First-principles data

K₂MoOBr₅ (I4mm) / HSE / volume per atom 31.8 Å³ per atom
L12 ZrPt₃ (Pm-3m) / TM / volume per atom 16.0 Å³ per atom [observed: volume = 15.88 Å³/atom (diffraction)]
MgLaCu₂ (Fm-3m) / HSE / volume per atom 20.9 Å³ per atom
IrCo4 (R-3m) / PET-OMat-S (machine-learned potential) / volume per atom 11.9 Å³ per atom
TiSnSSe₃ (P3m1), pressure: 1.5 GPa / rVV10 / volume per atom 23.3 Å³ per atom
Sn₂Sb₃As₃ (Fmm2) / HSE / volume per atom 26.4 Å³ per atom
BeZnHg4TeSe5 (Cm) / GGA-PBEsol / volume per atom 26.1 Å³ per atom
CuAu-type NbIr / GGA-PBEsol / volume per atom 15.6 Å³ per atom [observed: volume = 15.65 Å³/atom (diffraction)]
pyrochlore Y₂Hf₂O₇ / r²SCAN / volume per atom 13.0 Å³ per atom
MoWTi₂Si₂Ge₆ (C2) / GGA-PBEsol / volume per atom 14.8 Å³ per atom
ZrIr₂Ga (P4/mmm) / HSE / volume per atom 15.7 Å³ per atom
InGa₂BAs₃P (Cm) / r2SCAN+SOC / volume per atom 21.0 Å³ per atom
ZnPbAsSb (Cc) / SG4 / volume per atom 29.1 Å³ per atom
ZrPt₅Sb (P4/mmm) / r²SCAN / volume per atom 17.7 Å³ per atom
Ga8Sb7P (F-43m) / r2SCAN+D3(BJ)-ATM / volume per atom 27.3 Å³ per atom
Ti3RuCd2 (P4/mmm) / r²SCAN (remark: doubtful) / volume per atom 17.3 Å³ per atom
FePtRhGe (F-43m) / LDA / volume per atom 13.4 Å³ per atom
LiLuC2O6 (R-3), +0.8% uniaxial strain along [0001] / r²SCAN / volume per atom 10.4 Å³ per atom
high-temperature BaSiO₃ / HSE / volume per atom 16.2 Å³ per atom
CsGaH₄ (F-43m) / MACE-MPA-0 (machine-learned potential) / volume per atom 19.9 Å³ per atom
Bi₄As₂Se₃S (Cm) / BEEF-vdW / volume per atom 29.5 Å³ per atom
gahnite (ZnAl₂O₄) / r²SCAN / volume per atom 9.4 Å³ per atom [observed: volume = 9.46 Å³/atom (diffraction)]
LaAuOS (P4/nmm) / PET-OMAD-S (machine-learned potential) / volume per atom 18.1 Å³ per atom
GaPO₄ (I-4), uniaxially strained by +1% along [110] / GGA-PBEsol / volume per atom 15.1 Å³ per atom [observed: unstrained GaPO4 (P3121): volume = 12.74 Å³/atom (293 K, diffraction)]
CsZnI3 (Cmc21), at 3 GPa / PET-MAD-S 1.6 (machine-learned potential) / volume per atom 36.4 Å³ per atom
LaCoSi₂ (Cmcm) / r²SCAN (remark: doubtful) / volume per atom 18.0 Å³ per atom
stannite-type Cu₂HgSnTe₄ / PET-OMAD-S (machine-learned potential) / volume per atom 29.7 Å³ per atom
Na3ScCl6 (R-3) / LDA / volume per atom 23.2 Å³ per atom
Mg₂Y₃In (P-3m1) / r²SCAN / volume per atom 27.0 Å³ per atom
Cd₂Hg₃Te₅ (R3m), -1% equibiaxial strain in (0001) / r²SCAN / volume per atom 35.0 Å³ per atom
cubic BaZrO3 (Pm-3m), -1% uniaxial strain along [001] / optB88-vdW / volume per atom 15.1 Å³ per atom [observed: unstrained BaZrO3 (Pm-3m): volume = 14.73 Å³/atom (diffraction)]
VRuIrGa (F-43m), pressure: 1.5 GPa / r²SCAN / volume per atom 13.5 Å³ per atom